First-principles data

F7 Mn2 Na2 Rb1 (I4/mmm)
functional: r2SCAN
net moment: 0.00 μB/atom

O6 Pb1 Sr2 Zr1 (I4/m)
functional: SCAN
remark: doubtful: it includes the strain energy of another functional's geometry
energy of formation: -2.81 eV/atom

La1 O2 S1 Ti1 (P4/mmm)
functional: r2SCAN
volume: 15.2 Å³/atom

Na4 O4 Sn1 (P-1)
functional: PBEsol
volume: 15.0 Å³/atom
expt.: volume = 15.05 Å³/atom (293 K, diffraction)

Ge3 Pt4 Si1 (Pm)
functional: MACE-MPA-0 (machine-learned potential)
bulk modulus: 155 GPa

Bi2 La1 (Cmce)
functional: PBE+D3(BJ)
energy of formation: -0.76 eV/atom

Se4 Ta1 V1 (P-6m2), ferromagnetic (10-10) sheets with alternating magnetization
functional: PBE
theoretical band gap: 0.00 eV

Al3 As4 Ga1 (Pm), shear strain of +2.25% between the [001] and [100] directions
functional: PBE
hole mass (harmonic mean over directions): 0.207 m_e
energy relative to the unstrained cell: 1.189 meV/atom
shear stress: 0.717 GPa

C1 Ge1 Sn2 (P3m1)
functional: PET-OMat-S (machine-learned potential)
lowest optical phonon at the zone centre (negative if imaginary): 32.94 cm⁻¹

Mo2 W1 (C2/m), (001) biaxial strain, ε_∥ = +2%, ε_⊥ = 0
functional: EAM (force field)
energy relative to the unstrained cell: 25.55 meV/atom
mean in-plane stress, positive in tension: 12.41 GPa

F6 Hf1 K2 (C2/c), biaxially strained by +2% in the (001) plane
functional: LDA
mean electron mass: 2.89 m_e

Al3 As2 Sb1 (P3m1)
functional: r2SCAN
remark: doubtful: it includes the strain energy of another functional's geometry
energy of formation: -0.46 eV/atom

Al3 Co3 Mo1 Ti1 (R-3m)
functional: PBEsol
net moment: 0.14 μB/atom

Sb2 Sc2 Se1 Te5 (Cm)
functional: LDA
energy of formation: -0.73 eV/atom

Ba2 O6 Pb1 Ti1 (Amm2), biaxially strained by -1.5% in the (001) plane
functional: LDA+U
remark: doubtful
hole mass (harmonic mean over directions): 0.574 m_e

Hf3 N2 O3 (Cmcm), -0.75% [100] uniaxial strain
functional: PBE
theoretical band gap: 3.35 eV